Computed values

We ran PBE0 on SnGa<sub>20</sub>P<sub>15</sub>Sb<sub>6</sub> in Cm, no. 8 (remark: doubtful) and found that its largest single-site spin moment (m<sub>max</sub>) is 0.061 Bohr magnetons.

When MnBaCO<sub>3</sub>F<sub>2</sub> in P6<sub>3</sub>/m, no. 176 is calculated with PBEsol, the largest single-site spin moment (m<sub>max</sub>) is 4.197 Bohr magnetons.

When the RuTaPb<sub>2</sub>O<sub>6</sub> (11-20) surface in R-3, no. 148 (slab thickness = 8.5 Å) is calculated with HSE06, the largest single-site spin moment (m<sub>max</sub>) is 0.721 Bohr magnetons.

When a neutral H<sub>i</sub> center in Be<sub>4</sub>NaAs<sub>3</sub> in P4/mmm, no. 123 (64-atom supercell) is calculated with HSE06 (remark: doubtful: differences from other cells or methods may come from unequal k-meshes, smearings or other settings), the largest single-site spin moment (m<sub>max</sub>) is 0.278 Bohr magnetons.

When a neutral H vacancy (site 1 of 4) in ZnN2H4Te in P21 (32-atom cell) is calculated with DSH (remark: doubtful: the result may have an error that comes from the set-up or the analysis), the largest single-site spin moment (m<sub>max</sub>) is 0.247 Bohr magnetons.

We ran mBEEF on RuBaTeO<sub>6</sub> in P312, no. 149 and found that its largest single-site spin moment (m<sub>max</sub>) is 1.512 Bohr magnetons.

We ran PBEsol on the sodium manganese trichloride (10-11) surface in R-3, no. 148 (slab thickness = 5.4 Å) (remark: doubtful: the result may have an error that comes from the set-up or the analysis) and found that its largest single-site spin moment (m<sub>max</sub>) is 4.303 Bohr magnetons.

When a neutral Al-on-As antisite (site 2 of 3) in Al6PAs5 in Cm (36-atom cell) is calculated with rSCAN, the largest single-site spin moment (m<sub>max</sub>) is 0.169 Bohr magnetons.

We ran r²SCAN+rVV10 on CoCrO4 in Cmcm and found that its largest single-site spin moment (m<sub>max</sub>) is 2.608 Bohr magnetons.

When Ag<sub>3</sub>CrS<sub>4</sub> in I-42m, no. 121 is calculated with HISS, the largest single-site spin moment (m<sub>max</sub>) is 2.184 Bohr magnetons.

When Sb substituting for Mo in La2MoO5 in I4/m (1 in 4) is calculated with r2SCAN, the largest single-site spin moment (m<sub>max</sub>) is 0.269 Bohr magnetons.

We ran HSE06 on Tl<sub>2</sub>Co<sub>3</sub>O<sub>8</sub> in C2/m, no. 12 and found that its largest single-site spin moment (m<sub>max</sub>) is 0.300 Bohr magnetons.

When CrLiCs<sub>2</sub>Br<sub>6</sub> in P-3m1, no. 164 is calculated with HSE06, the largest single-site spin moment (m<sub>max</sub>) is 2.968 Bohr magnetons.

We ran HSE03 on HfNbNi2Si4 in P4mm (remark: doubtful) and found that its largest single-site spin moment (m<sub>max</sub>) is 0.587 Bohr magnetons.

When a neutral Va<sub>O</sub> center (4-fold site) in lithium superoxide in P2<sub>1</sub>/c, no. 14 (24-atom supercell) is calculated with PBEsol, the largest single-site spin moment (m<sub>max</sub>) is 0.344 Bohr magnetons.

We ran LDA+U on calcite-type ferric borate in R-3c, no. 167 and found that its largest single-site spin moment (m<sub>max</sub>) is 4.219 Bohr magnetons. Experimentally, it has an ordered moment of 4.7 μB (for Fe, at 77 K).